{"compound": "Ca₄TeSF₄", "space_group": "C2/m", "method": "DFT-r2SCAN", "average distance from the Te site to its 6 nearest neighbors [Å]": 3.091}
{"compound": "TaTiSi4", "space_group": "Cm", "method": "DFT-HSE06", "calculated energy gap [eV]": 0.00}
{"compound": "ZrNbIn", "space_group": "I4mm", "method": "DFT-PBEsol", "ρλ figure of merit for basal-plane transport [10⁻¹⁶ Ω m²]": 14.43, "ρ × λ parallel to the c axis [10⁻¹⁶ Ω m²]": 8.584}
{"compound": "ZrNbAs", "space_group": "I4/mmm", "system": "+0.8% biaxial strain in the (001) plane", "method": "HISS", "remark": "without LO-TO splitting", "ω_max(Γ) [cm⁻¹]": 293}
{"compound": "MoRu₄Co", "space_group": "R3", "system": "(0001) biaxial strain, ε = +0.8%", "method": "DFT-r2SCAN", "cell volume per atom [Å^3/atom]": 13.4}
{"compound": "Eu₂Au₄ZnGaIn₂", "space_group": "C222", "method": "DFT-r2SCAN", "remark": "without LO-TO splitting", "ω_max(Γ) [cm⁻¹]": 175}
{"compound": "L12 MnNi3", "space_group": "Pm-3m", "system": "+2% uniaxial strain along [110]", "method": "DFT-PBEsol", "lowest Γ-point phonon frequency excluding acoustic modes (imaginary reported as negative) [cm⁻¹]": 210.4}
{"compound": "Ta₅NbC₆", "space_group": "P6̄2m", "method": "DFT-PBEsol", "bulk elastic modulus [GPa]": 278}
{"compound": "InGa₄PAs₄", "space_group": "R3m", "system": "under 2 GPa", "method": "DFT-HSE06", "calculated minimum direct band gap [eV]": 1.069}
{"compound": "PtPd", "space_group": "P63/mmc", "system": "on the lattice of PtAu", "method": "revTPSS", "average DOS within approximately ±0.2 eV of the Fermi level [states/eV per atom]": 2.011, "average electron speed at the Fermi level [10⁵ m/s]": 2.802}
{"compound": "anatase-type TaNO", "system": "(001) biaxial strain, ε = -4.5%", "method": "DFT-PBEsol", "cell volume per atom [Å^3/atom]": 12.7, "experiment": "unstrained TaNO (P21/c): volume 10.66 Å³/atom (diffraction)"}
{"compound": "VRh3Ga2", "space_group": "P4/mmm", "method": "MS2", "calculated energy gap [eV]": 0.00}
{"compound": "LaNb2Ru3", "space_group": "P4/mmm", "system": "+0.8% biaxial strain in the (100) plane", "method": "SevenNet-0 (machine-learned potential)", "remark": "without LO-TO splitting", "ω_max(Γ) [cm⁻¹]": 196}
{"compound": "Al₃B₂P₃As₂", "space_group": "R3m", "system": "(0001) biaxial strain, ε = -0.75%", "method": "MACE-MPA-0 (machine-learned potential)", "cell volume per atom [Å^3/atom]": 17.9}
{"compound": "AgIn₃P₂Te₂", "space_group": "P4̄m2", "method": "GAM", "C44 [GPa]": 20.99, "ν (Hill average)": 0.294, "longitudinal sound velocity vl (polycrystalline) [km s⁻¹]": 3.565, "transverse wave speed cT in a polycrystalline solid [km s⁻¹]": 1.927, "Debye temperature ΘD from the average sound velocity [K]": 202.8}
{"compound": "Li₃Sb (lithium antimonide)", "space_group": "Immm", "method": "DFT (LDA)", "calculated energy gap [eV]": 0.76, "experiment": "Li3Sb (α, Na3As type, P63/mmc): band gap 1.0 eV (thermal gap, approximate)"}
{"compound": "Y2AlSi2", "space_group": "Immm", "method": "HISS", "remark": "without LO-TO splitting", "ω_max(Γ) [cm⁻¹]": 403}
{"compound": "Nb₂PdSi₂", "space_group": "Immm", "method": "PET-OMAD-S (machine-learned potential)", "enthalpy of formation [eV atom⁻¹]": -0.72}
{"compound": "Mg4LaY", "space_group": "F-43m", "system": "-4.5% biaxial strain in the (110) plane", "method": "DFT-HSE06", "cell volume per atom [Å^3/atom]": 25.8}
{"compound": "K2MgBrClI2", "space_group": "Immm", "method": "DFT-PBEsol", "bulk elastic modulus [GPa]": 18}
{"compound": "B2 ruthenium aluminide", "space_group": "Pm3̄m", "system": "(110) biaxial strain, ε = +1.5%", "method": "DFT-PBEsol", "lowest Γ-point phonon frequency excluding acoustic modes (imaginary reported as negative) [cm⁻¹]": 291.2}
{"compound": "ZnGaPO", "space_group": "Pca2₁", "method": "AK13", "harmonic average of the effective mass of holes over crystal directions [m₀]": 1.557}
{"compound": "BaSrZrPdO6", "space_group": "F-43m", "method": "MACE-MPA-0+D3(BJ) (machine-learned potential)", "cell volume per atom [Å^3/atom]": 13.7}
{"compound": "Cs₅AgCl₄", "space_group": "I4/mmm", "method": "DFT-HSE06", "calculated energy gap [eV]": 1.89}